Computed values

HSE06@PBE gives monoclinic caustic soda (ε = -3% along [100], all other strain components zero) a calculated band gap of 4.6 eV.
r²SCAN gives calcite-type gallium orthoborate a volume of 9 Å³/atom. Experimentally, it has a volume of 8.53 Å³/atom (100 K, diffraction).
GGA-PBE gives zirconium(IV) molybdate in #15 a shortest distance from O to its first shell of neighbours of 1.681 Å and a longest distance from O to its first shell of neighbours of 2.442 Å.
GGA-PBEsol predicts that CPb$_3$ in #115 (+3% biaxial strain parallel to (001)) has a volume of 28 Å³/atom.
rev-vdW-DF2 gives MgSnO$_2$ in #129 a volume of 15 Å³/atom.
GGA-PBEsol predicts that SnSi$_7$ in #160 (at the lattice parameters of GeSi$_7$) has a mean distance to the nearest neighbour of 2.328 Å and a mean distance from the Sn site to its 4 nearest neighbours of 2.480 Å.
GGA-PBEsol gives Cd2BiCl in R3m a density of 5.722 g/cm³, a mean distance to the nearest neighbour of 2.793 Å, a lattice constant a of 4.797 Å, a lattice constant c of 20.50 Å and a mean distance from the Bi site to its 4 nearest neighbours of 2.793 Å.
DFT-LDA gives PbSnCTe in R3m a volume of 28 Å³/atom.
MACE-MPA-0 (machine-learned potential) gives Zr$_3$GeO$_8$ in #10 (remark: without LO-TO splitting) a highest zone-center phonon of 732 cm-1.
GGA-PBEsol gives TiWSn$_4$ in #43 (+3% biaxial strain parallel to (001)) a density of states within about 0.4 eV of the Fermi level of 0.602 states/eV per atom, an energy relative to the unstrained cell of 22.88 meV/atom and a mean in-plane stress, positive in tension of 5.657 GPa.
GGA-PBEsol gives ScBAl$_2$N$_4$ in #111 a lowest optical phonon at the zone centre (negative if imaginary) of 258.9 cm⁻¹, a mean electronic relative permittivity of 6.134, a long-wavelength refractive index (mean over directions) of 2.477 and a birefringence (extraordinary less ordinary index) of -0.071.
GGA-PBE gives Y$_2$Al$_5$BN$_8$ in #156 an electron effective mass of 0.34 m_e.